Calculated properties

HSE06 predicts that orthorhombic InS (Pnnm) (remark: doubtful: the result may owe much to the strain of another method's geometry) has a calculated minimum direct band gap of 2.541 eV. Measurements on it find a smallest direct gap of 2.44 eV (single crystal, 300 K, optical measurements).
HSE06+D3(BJ) predicts that monoclinic BiSAt (P2₁/m) (+4.5% uniaxial strain along [100]) has a calculated minimum direct band gap of 1.980 eV.
PBEsol gives tetragonal Ga₂CuRu (P4/mmm) a density of 9.557 g/cc, an avg. NN distance r_NN of 2.580 Å, a lattice parameter a of 4.173 Å, a length of lattice vector c of 3.034 Å and an average of the 8 shortest interatomic distances from the Cu site of 2.580 Å.
LAK predicts that orthorhombic Nb₂Hf₂CN₃ (Pmmm) (remark: doubtful: it includes the strain energy of another functional's geometry) has a formation energy from the elements of -1.3 eV atom⁻¹.
WC predicts that hexagonal AlAuLa (P6̄2m) (on the lattice of LaNiAl) (remark: doubtful) has a density of states within about 0.2 eV of the Fermi energy of 0.380 states/eV per atom.
r2SCAN+D4 predicts that triclinic ordered Al₁.₂₅Ga₀.₇₅O₃ (P1) has a mean atomic volume of 9 A^3/atom.
AM05 predicts that orthorhombic In₃PSb₂ (Imm2) has an incompressibility of 47 GPa.
r2SCAN+D4 predicts that monoclinic Zn₂Cd₂S₃Se (Pm) has a calculated minimum direct band gap of 1.804 eV.
r2SCAN+D3(BJ)-ATM gives hexagonal LuNaO₂ (P6₃/mmc) a mean atomic volume of 13 A^3/atom.
r2SCAN+rVV10 gives rhombohedral SnScSbTe₄ (R3m) (+1% uniaxial strain along [0001]) a lowest Γ-point phonon frequency excluding acoustic modes (imaginary reported as negative) of 32.96 cm⁻¹.
HSE06 gives hexagonal MgKSb (P6₃/mmc) a calculated minimum direct band gap of 1.582 eV.
PBEsol predicts that tetragonal Pt₄Zr₃Sb₄ (I4̄2m) has a mean long-wavelength refractive index of 4.145.
LDA gives cubic HgSrCs₂Cl₆ (Fm3̄m) a formation energy from the elements of -1.9 eV atom⁻¹.
PBEsol gives triclinic AgCuPbGeS₃Se (P1) an ε_s of 23.
r2SCAN gives tetragonal MoTi₃Si₂ (P4/mmm) a density of 5.450 g/cc, an avg. NN distance r_NN of 2.675 Å, a lattice parameter a of 3.305 Å, a length of lattice vector c of 8.249 Å and an average of the 14 shortest interatomic distances from the Si site of 2.874 Å.
r2SCAN predicts that hexagonal CoTlCl₃ (P6₃/mmc) (-2.4% biaxial strain in the (10-10) plane) has a mean atomic volume of 24 A^3/atom.
PBEsol predicts that HfW3C2As2 (P3m1) has a density of states within about 0.2 eV of the Fermi energy of 0.451 states/eV per atom, a modulus of rigidity (Hill average) of 72.04 GPa, an E_Hill of 195.7 GPa, an elastic constant C11 of 284.5 GPa, an elastic constant C12 of 181.9 GPa and an elastic constant C13 of 204.4 GPa.
LDA predicts that BaCd2 (P6/mmm) has a formation energy from the elements of -0.3 eV atom⁻¹.
rVV10 predicts that InGa3Te2Se2 (R3m) (+0.5% biaxial strain in the (0001) plane) has a mean atomic volume of 30 A^3/atom.
r2SCAN predicts that monoclinic In₂S₃ (C2/m) (+2% biaxial strain in the (001) plane) has a mean atomic volume of 24 A^3/atom. When unstrained In2S3 (R-3c) is measured, the volume is 21.83 Å³/atom (diffraction).
r2SCAN gives tetragonal AlMoTi₂ (P4/mmm) a lattice parameter a of 3.248 Å, a length of lattice vector c of 6.084 Å, a density of 5.658 g/cc and an avg. NN distance r_NN of 2.730 Å.
LDA gives trigonal Pt₃SSe₂Te₃ (P3m1) (remark: doubtful: it includes the strain energy of another functional's geometry) a formation energy from the elements of -0.4 eV atom⁻¹.
LDA gives Cs2HgGeSe4 (I-42m) (-1.2% uniaxial strain along [110]) a calculated energy band gap of 1.3 eV.
PET-OMAD-S (machine-learned potential) predicts that orthorhombic Zn₇S₆Te (Imm2) has a modulus of rigidity (Hill average) of 31.14 GPa, an E_Hill of 81.40 GPa, a maximum zone-centre vibrational frequency of the computational cell of 330.6 cm⁻¹, a polycrystalline Poisson's ratio ν (Hill average) of 0.307, a polycrystalline longitudinal sound velocity of 4.963 km/s and a transverse acoustic velocity v_T in polycrystalline form of 2.619 km/s.
r2SCAN+rVV10 gives NiAs-type PdTe (-1.2% uniaxial strain along [1-100]) a density of states within about 0.2 eV of the Fermi energy of 0.507 states/eV per atom, an average Fermi velocity of 5.809 10⁵ m/s, an energy relative to the unstrained structure of 0.544 meV per atom and a uniaxial stress (tension positive) of -0.683 GPa.
r2SCAN gives rhombohedral PtCaBr₆ (R3̄) a mean atomic volume of 29 A^3/atom.
PET-MAD-S 1.6 (machine-learned potential) predicts that Mg2HfZrRh4 (P4/mmm) has an incompressibility of 158 GPa.
PBEsol predicts that orthorhombic ZnMg₂PbSeTe₃ (Amm2) has a mean atomic volume of 26 A^3/atom.
rigid-ion Morse (force field) predicts that orthorhombic ordered Sn₀.₂₅Si₀.₇₅O₂ (Pmmm) has a mean atomic volume of 9 A^3/atom.
PBEsol+DMFT gives rhombohedral Zn₃FeNb₂ (R3̄m) a calculated energy band gap of 0.0 eV.
PBEsol+SOC gives AlB2-type NbB₂ (P6/mmm) (-1.6% biaxial strain in the (10-10) plane) a mean atomic volume of 9 A^3/atom.
SevenNet-0 (machine-learned potential) gives tetragonal InAgAuPd (I4̄m2) (-1.2% biaxial strain in the (100) plane) an energy relative to the unstrained structure of 1.280 meV per atom and a ⟨σ_∥⟩ (tension positive) of -0.966 GPa.